Simulation summary

HSE06@PBE predicts that the (110) surface of AlSb (space group F-43m) (13.2 Å film) has a calculated E$_g$ (direct) of 1.861 eV. In the lab, bulk AlSb (F-43m) shows a smallest direct gap of 2.32 eV.

DFT-LDA predicts that a free-standing 2D crystal of alpha-SnS (layer count 3) has a calculated E$_g$ (direct) of 1.305 eV. Experiment gives bulk SnS (alpha-SnS, orthorhombic Pnma) a smallest direct gap of 1.3 eV (single crystal, 300 K, spectroscopic ellipsometry).

HSE06@PBE predicts that a free-standing 2D crystal of ordered Sn$_{0.5}$Ge$_{0.5}$Sb$_2$Se$_4$ (space group Cm) (1L nanosheet) (remark: doubtful: the step to a band edge, which was taken from another method's bands, may not hold here) has a calculated E$_g$ (direct) of 0.482 eV.

PBE+D3(BJ) gives BiSbTe3 (space group R3m) (remark: doubtful: the gap is so narrow that the bands may be crossed or inverted) a calculated E$_g$ (direct) of 0.072 eV.